Computed values

PBEsol gives HfZrO4 [P21/m] (+2% biaxial strain in the (001) plane, other dimensions held) a calculated lowest direct band-gap energy E_dir of 4.239 eV. PBEsol predicts that CdZnS2 [P3m1] (+3% uniaxial strain along [11-20], other dimensions held) has a calculated lowest direct band-gap energy E_dir of 1.095 eV. HSE03 gives orthorhombic ScGaO3 [No. 62] a calculated lowest direct band-gap energy E_dir of 5.868 eV. HSE06@PBE predicts that tetragonal Tl12NFBr8 [No. 83] has a calculated lowest direct band-gap energy E_dir of 1.685 eV. B3LYP gives trigonal Cs2CuScCl6 [No. 164] a calculated lowest direct band-gap energy E_dir of 3.848 eV. PBEsol predicts that monoclinic GeZrO4 [No. 7] has a calculated lowest direct band-gap energy E_dir of 3.547 eV. HSEsol gives orthorhombic TiSiO4 [No. 65] a calculated lowest direct band-gap energy E_dir of 2.631 eV. HSE06@PBE gives berlinite-type GaPO4 (-2.4% biaxial strain in the (0001) plane) a calculated lowest direct band-gap energy E_dir of 6.504 eV. Measurements on unstrained GaPO4 (P3121) find a band gap of 7.1 eV. PBEsol predicts that trigonal GeSi3C4 [No. 156] (on the lattice of SnSi3C4) has a calculated lowest direct band-gap energy E_dir of 3.123 eV. PBE predicts that delafossite-type CuTaN2 has a calculated lowest direct band-gap energy E_dir of 0.808 eV. PBEsol+SOC predicts that a nanosheet of SnSSe has a calculated lowest direct band-gap energy E_dir of 1.292 eV. LDA predicts that tetragonal GeSi5N8 [No. 82] (+0.75% biaxial strain in the (100) plane) has a calculated lowest direct band-gap energy E_dir of 3.546 eV. GW (G0W0@PBE) predicts that hexagonal InGaO3 [No. 194] has a calculated lowest direct band-gap energy E_dir of 3.122 eV. Experimentally, InGaO3 (β-Ga2O3 type, C2/m) has a band gap of 3.3 eV (approximate). PBEsol gives orthorhombic PbAl2O4 [No. 40] a calculated lowest direct band-gap energy E_dir of 3.910 eV. HSE06@PBE gives tetragonal C [No. 96] a calculated lowest direct band-gap energy E_dir of 6.861 eV. As measured, C (diamond, Fd-3m) has a smallest direct gap of 7.3 eV. HSE06@PBE predicts that beta-BiI (+1% biaxial strain in the (100) plane) has a calculated lowest direct band-gap energy E_dir of 0.997 eV. When BiI (C2/m) is measured, the band gap is 0.12 eV (at 316 K, by angle-resolved photoemission, on a single crystal). HSE06 predicts that tetragonal Pb2HfSnO6 [No. 123] (at 10 GPa) has a calculated lowest direct band-gap energy E_dir of 3.645 eV. HSE03 gives tetragonal NaBrF [No. 139] a calculated lowest direct band-gap energy E_dir of 2.125 eV. PW91 gives tetragonal BaLiTeF [No. 129] (-1.6% biaxial strain in the (110) plane) a calculated lowest direct band-gap energy E_dir of 2.647 eV. GFN1-xTB (tight binding) predicts that SiGe [Pmna] (-2% biaxial strain in the (001) plane) (remark: doubtful: the gap is so narrow that the bands may be crossed or inverted) has a calculated lowest direct band-gap energy E_dir of 0.464 eV. HSE06@PBE gives wurtzite ZnS [P63mc] (+2% biaxial strain in the (10-10) plane) a calculated lowest direct band-gap energy E_dir of 2.952 eV. In experiments on unstrained ZnS (2H, P63mc), the band gap is 3.91 eV (2 K, gap at Gamma). GW (G0W0@PBE) predicts that hexagonal ScMg2Se3F [No. 187] (+3% biaxial strain in the (0001) plane) has a calculated lowest direct band-gap energy E_dir of 3.046 eV. PBEsol gives trigonal YGaN2 [No. 156] (+2.4% biaxial strain in the (0001) plane, other dimensions held) a calculated lowest direct band-gap energy E_dir of 0.722 eV. HSE06@PBE predicts that monoclinic HfZrS4 [No. 10] (+6.75% shear strain between [010] and [100]) has a calculated lowest direct band-gap energy E_dir of 1.820 eV.